Calculated properties

Task: estimate the DFT (PBEsol) result for BaSr₂MgSi₂O₈ (space group #164).
Answer: calculated band gap 4.93 eV

Q: What does DFT (PBEsol) give for In₂LuAlS₆ (space group #146)?
A: The calculated band gap is 1.59 eV.

Q: What does DFT (r2SCAN) give for PbSn3Te3Se (space group Amm2) (remark: doubtful: the gap is so narrow that the bands may be crossed or inverted)?
A: The calculated band gap is 0.11 eV.

Task: estimate the hybrid DFT (HSE06) result for Sn₃Pb₅O₁₂ (space group #1) (under biaxial strain of +1% in the (001) plane).
Answer: calculated band gap 1.63 eV

Task: estimate the DFT (PBEsol) result for Ru₂ZnAl₃ (space group #65) (fixed Ru₂AuAl₃ cell).
Answer: calculated band gap 0.00 eV

Q: What does hybrid DFT (HSE06) give for VCrNbC₃ (space group #5)?
A: The calculated band gap is 0.00 eV.

Task: estimate the hybrid DFT (HSE06) result for YIrH₆ (space group #166).
Answer: calculated band gap 2.85 eV

Task: estimate the HSEsol result for V₂CuS₄ (space group #44) (20 GPa).
Answer: calculated band gap 0.00 eV
As measured, V2CuS4 (spinel, Fd-3m) at ambient pressure has a band gap of 0 eV (a metal, no gap).

Task: estimate the hybrid DFT (HSE06) result for ordered K₀.₅Na₀.₅BaBr₃ (space group #146) (under biaxial strain of -0.75% in the (0001) plane).
Answer: calculated band gap 5.75 eV

Q: What does DFT-LDA give for ordered MgAl₀.₅In₁.₅O₄ (space group #166) (fixed Mg₂AlGa₃O₈ cell)?
A: The calculated band gap is 3.05 eV.

Task: estimate the B1WC result for YSc₂In₃Te₆ (space group #12) (remark: doubtful).
Answer: calculated band gap 0.29 eV

Q: What does hybrid DFT (HSE06) give for Sr₄HfPbO₈ (space group #10) (+2.25% [001]/[010] shear strain)?
A: The calculated band gap is 3.44 eV.

Task: estimate the MGGAC result for Hf₂CrRh (space group #123).
Answer: calculated band gap 0.00 eV

Q: What does DFT (r2SCAN) give for TaNO (space group #109)?
A: The calculated band gap is 1.93 eV.
In the lab, TaNO (P21/c) shows a band gap of 2.4 eV (powder, diffuse reflectance).

Task: estimate the HISS result for ordered WIn₀.₅Ga₀.₅O₄ (space group #44) (remark: doubtful: the run may have ended in a false, metastable or unconverged electronic or spin state).
Answer: calculated band gap 0.00 eV

Task: estimate the hybrid DFT (HSE06) result for NaAg₃Cl₃Br (space group #123).
Answer: calculated band gap 2.26 eV

Q: What does r²SCANh give for ordered Hg₀.₂₅Zn₀.₇₅Se₀.₂₅Te₀.₇₅ (space group #160) (1 GPa)?
A: The calculated band gap is 0.82 eV.

Q: What does hybrid DFT (HSE06) give for CsNaLiTaS₄ (space group #82) (1 GPa)?
A: The calculated band gap is 3.55 eV.

Q: What does DD-RSH-CAM give for RbIBr2 (space group R-3m) (on the lattice of KIBr2)?
A: The calculated band gap is 4.59 eV.

Q: What does mTASK give for Ca₂AlNbO₆ (space group #87) (fixed Sr₂AlNbO₆ cell)?
A: The calculated band gap is 4.35 eV.

Task: estimate the HSEsol result for SmIr2Sn2 (space group I4/mmm).
Answer: calculated band gap 0.00 eV

Task: estimate the DFT-LDA result for ordered Ba₀.₅Ca₀.₅Te (space group #166).
Answer: calculated band gap 1.35 eV

Task: estimate the DD-r²SCANH result for Ni4SnSiO8 (space group F-43m) (at 2 GPa).
Answer: calculated band gap 3.47 eV

Task: estimate the M06-SX result for Mo₂SnS₆ (space group #164).
Answer: calculated band gap 0.00 eV

Q: What does SCAN0 give for antiferroelectric KCN (+4.5% [001]/[100] shear strain)?
A: The calculated band gap is 7.98 eV.

Task: estimate the hybrid DFT (HSE06) result for LaY₂NC₂ (space group #164) (under biaxial strain of -1% in the (0001) plane).
Answer: calculated band gap 0.00 eV

Q: What does hybrid DFT (HSE06) give for Hf₄Mo (space group #87)?
A: The calculated band gap is 0.00 eV.

Task: estimate the LAK result for Sn₃ZnO₄ (space group #38).
Answer: calculated band gap 0.92 eV

Q: What does hybrid DFT (HSE06) give for In₅Ga₂P₃Bi₄ (space group #160)?
A: The calculated band gap is 0.00 eV.

Q: What does HSE06+D3 give for BiSbTe₂Br₂ (space group #6)?
A: The calculated band gap is 1.54 eV.

Task: estimate the hybrid DFT (HSE06) result for Hf₂Ti₂CN₂ (space group #44).
Answer: calculated band gap 0.00 eV

Task: estimate the HSE12s result for PtFe₃ (space group #166).
Answer: calculated band gap 0.00 eV